[r2SCAN meta-GGA] Cu2Ni2VW3O16 (P2, monoclinic): D_calc = 7.40 g/cc, energy relative to competing phases = 37 meV per atom, cohesive energy (E_coh) = 5.64 eV atom⁻¹, N(E_F) = 0.25 per eV per atom
[r2SCAN meta-GGA] Tb6Zr6N11 (C2/m, monoclinic) (remark: 4f levels left out): computed electronic band gap = 0.0 eV
[r2SCAN meta-GGA] Fe13Ir3 (P4/mmm, tetragonal): D_calc = 10.85 g/cc, energy relative to competing phases = -3 meV per atom, cohesive energy (E_coh) = 5.26 eV atom⁻¹, N(E_F) = 0.42 per eV per atom
[r2SCAN meta-GGA] SiC (R-3m): compression modulus = 222 GPa [experiment: SiC (3C, F-43m): bulk modulus = 227 GPa (Raman)]
[r2SCAN+U+rVV10] antiferrodistortive SrTiO3: E_f = -3.5 eV atom⁻¹ [experiment: SrTiO3 (Pm-3m): formation enthalpy = -1671 kJ/mol (298 K, Kubaschewski's thermochemical tables)]
[r2SCAN+rVV10] NaLa3Ga4 (Pmmn, orthorhombic): elastic shear modulus = 25 GPa, modulus of elasticity = 60 GPa
[G₀W₀@r2SCAN] LaAcN2 (Pc, monoclinic): computed E_g^G₀W₀ = 1.30 eV
[r2SCAN+U] Ti15SiO32 (P1, triclinic): average volume per atom = 11 Å^3/atom
[r2SCAN meta-GGA] K2Mo3O10 (C2/c, monoclinic), neutral oxygen monovacancy, oxygen-rich environment: defect formation energy = 3.4 eV
[r2SCAN meta-GGA] Er2RhSi3 (Fddd), (011) surface: WF = 3.8 eV
[r2SCAN meta-GGA] Zr3Ti7Si6 (P-62m, hexagonal): E_f = -0.8 eV atom⁻¹
[r2SCAN meta-GGA] La2Ni2Br (P-6m2, hexagonal): average volume per atom = 25 Å^3/atom
[r2SCAN meta-GGA] InTi2N2 (P4/nmm): compression modulus = 121 GPa
[r2SCAN meta-GGA] Fe2MnAl (I4/mmm, tetragonal): computed electronic band gap = 0.0 eV
[r2SCAN meta-GGA] Ba2Pa2O7 (Fd-3m, cubic), (331)-oriented surface (remark: may be polar): surface energy = 1.1 J m⁻²
[r2SCAN meta-GGA] Mg4As2Se (Fd-3m), (311) surface: surface energy = 0.7 J m⁻²
[r2SCAN+rVV10] Al12O17 (Cmcm): compression modulus = 160 GPa
[an optimally tuned hybrid (PBE-based, with a spin-orbit correction)] LaBiAl2O6 (Cmc2_1, orthorhombic): computed lowest direct band gap minus fundamental band gap from the optimally tuned hybrid = 0.11 eV
[r2SCAN+rVV10] Ca4Mg2OsO4 (I4/mmm, tetragonal): D_calc = 4.84 g/cc, energy relative to competing phases = 124 meV per atom, cohesive energy (E_coh) = 5.23 eV atom⁻¹, N(E_F) = 0.17 per eV per atom
[RPBE] Mg2RhV3O8 (R-3m, rhombohedral), (02-21)-oriented surface: E_ads(C) from RPBE = 3.28 eV
[r2SCAN meta-GGA] BaPbAl4O2(BO3)4 (P-1, triclinic), (001)-oriented surface: VBM depth below vacuum (semi-local functional) = 5.61 eV, semilocal EA = 1.10 eV
[r2SCAN meta-GGA] K6Na3Al3H4F14 (Immm, orthorhombic): compression modulus = 47 GPa
[r2SCAN meta-GGA] LaY(BO3)2 (Pmn2_1, orthorhombic): net spin moment = 0.0 μB per atom
[r2SCAN+rVV10] PdPtF8 (C2, monoclinic), (010)-oriented surface (remark: may be polar): surface energy = 0.6 J m⁻²